Compound & Space group & System & Functional & Remark & Result & measured \\
\hline
β-Si3N4 & P63/m & S substituting for N (site 1 of 2), 1 in 24 & PBE+D3(BJ) & - & theoretical widest gap near the Fermi level 3.476 eV; theoretical gap between filled and empty levels 0.000 eV & undoped Si3N4 (amorphous): band gap 5.0 eV (approximate value) \\
PbPTe$_3$ & - & two-dimensional (2D) nanosheet & HSE06@PBE & - & theoretical widest gap near the Fermi level 1.659 eV; theoretical gap between filled and empty levels 1.659 eV & - \\
MgZn3S2Se2 & P3m1 & neutral Zn-on-Mg antisite, 32-atom cell & HSE06@PBE & - & theoretical widest gap near the Fermi level 2.526 eV; theoretical gap between filled and empty levels 2.526 eV & - \\
Ba$_3$AlNbO$_7$ & I4mm & neutral barium self-interstitial, 24-atom simulation cell & DFT (PBEsol) & - & theoretical widest gap near the Fermi level 1.121 eV; theoretical gap between filled and empty levels 0.000 eV & - \\
demicheleite-(I) (BiSI) & Pnma & - & PBE+D3(BJ) & - & theoretical widest gap near the Fermi level 1.720 eV; theoretical gap between filled and empty levels 1.720 eV & band gap 1.63 eV (band-edge photoluminescence peak at room temperature) \\
W4Se5Te3 & Cm & neutral Se interstitial, 24-atom cell & HSE06@PBE & doubtful: the cells may differ in a second way, such as a distortion that only some of them made, so their differences needn't come from the stated change & theoretical widest gap near the Fermi level 0.788 eV; theoretical gap between filled and empty levels 0.788 eV & - \\
Ti$_4$PdPt$_3$Ge$_4$ & P$\bar{4}$3m & neutral platinum vacancy, 24-atom simulation cell & hybrid DFT (HSE06) & - & theoretical widest gap near the Fermi level 0.781 eV; theoretical gap between filled and empty levels 0.781 eV & - \\
CdZn$_5$Se$_5$Te & Cm & substitutional copper impurity at the zinc site (site 3 of 5), 20% Cu-doped & MS2 & - & theoretical widest gap near the Fermi level 1.094 eV; theoretical gap between filled and empty levels 0.000 eV & - \\
rocksalt MgSe & - & neutral copper at an interstitial site, 32-atom simulation cell & DFT (PBEsol) & - & theoretical widest gap near the Fermi level 1.728 eV; theoretical gap between filled and empty levels 0.000 eV & undoped MgSe (zincblende, F-43m): band gap 4.0 eV \\
Mg$_3$Se$_2$Te & P$\bar{3}$m1 & neutral copper at an interstitial site, 54-atom simulation cell & WC & doubtful & theoretical widest gap near the Fermi level 0.434 eV & - \\
GeSi5N8 & Pm & neutral N vacancy (site 8 of 8), 28-atom cell & optB88-vdW & doubtful: the k-mesh, or the interpolation on it, may be too coarse & theoretical widest gap near the Fermi level 1.848 eV & - \\
ordered Sc$_{0.75}$In$_{0.25}$N & Pmmm & neutral lithium at an interstitial site, 32-atom simulation cell & DFT (LDA) & - & theoretical widest gap near the Fermi level 0.776 eV; theoretical gap between filled and empty levels 0.000 eV & - \\
Na4Li2MnCl8 & I4/mmm & Br substituting for Cl (next to 2 Li and 4 Na), 1 in 16 & hybrid DFT (HSE06) & - & theoretical widest gap near the Fermi level 5.287 eV; theoretical gap between filled and empty levels 5.287 eV; net spin moment of the cell 10 μB; largest spin moment on one atom 4.506 μB & - \\
ordered Sn$_{0.5}$Ge$_{2.5}$N$_4$ & R$\bar{3}$m & - & DFT (PBE) & - & theoretical widest gap near the Fermi level 1.028 eV; theoretical gap between filled and empty levels 1.028 eV & - \\
GeSi$_2$ & P$\bar{3}$m1 & (0001) biaxial strain ε = +1% (a {111} plane of the underlying cubic structure) & hybrid DFT (HSE06) & - & theoretical widest gap near the Fermi level 1.136 eV; theoretical gap between filled and empty levels 1.136 eV & - \\
ordered MoSeTe$_{0.25}$S$_{0.75}$ & Cm & neutral selenium on the sulfur site (site 3 of 3), 24-atom simulation cell & PBE+D3(BJ) & - & theoretical widest gap near the Fermi level 0.574 eV; theoretical gap between filled and empty levels 0.574 eV & - \\
InTe & P6$_3$/mmc & substitutional arsenic impurity at the tellurium site, on 1 of 16 sublattice sites & HSEsol & doubtful & theoretical widest gap near the Fermi level 0.601 eV; net spin moment of the cell 0.500 μB; largest spin moment on one atom 0.098 μB & InTe (P63/mmc): band gap 2.1 eV (film, 1 layer, scanning tunnelling spectroscopy) \\
ScInGa$_2$O$_6$ & P$\bar{3}$m1 & - & DFT (r2SCAN) & - & theoretical widest gap near the Fermi level 2.758 eV; theoretical gap between filled and empty levels 2.758 eV & - \\
In$_2$AlP$_2$Sb & I$\bar{4}$m2 & substitutional lead impurity at the indium site, on 1 of 10 sublattice sites & DFT (PBE) & doubtful & theoretical widest gap near the Fermi level 0.294 eV & - \\
Ba2SrTi3O9 & Amm2 & N substituting for O (site 3 of 5), 11.1% N & hybrid DFT (HSE06) & doubtful & theoretical widest gap near the Fermi level 1.642 eV & - \\
SbSI & Pnma & - & HSE06@PBE & - & theoretical widest gap near the Fermi level 2.275 eV; theoretical gap between filled and empty levels 2.275 eV & optical gap 1.95 eV (paraelectric, 300 K, optical absorption edge) \\
half-Heusler TiPtSn & - & substitutional lanthanum impurity at the titanium site, on 1 of 8 sublattice sites & DFT (PBE) & doubtful: the moment doesn't fit the electron count, so bands are partly filled on this k-mesh & theoretical widest gap near the Fermi level 0.683 eV; theoretical gap between filled and empty levels 0.000 eV & - \\
ordered Ga$_{0.4}$Al$_{0.6}$P & Cm & - & DFT (PBEsol) & - & theoretical widest gap near the Fermi level 1.462 eV; theoretical gap between filled and empty levels 1.462 eV & - \\
2H-WS$_2$ & P6$_3$/mmc & substitutional arsenic impurity at the sulfur site, +2.4% biaxial strain in the (0001) plane, 1/16 doping & r²SCAN+rVV10 & - & theoretical widest gap near the Fermi level 0.422 eV; theoretical gap between filled and empty levels 0.000 eV & undoped WS2 (P63/mmc): band gap 1.49 eV (scanning tunnelling spectroscopy) \\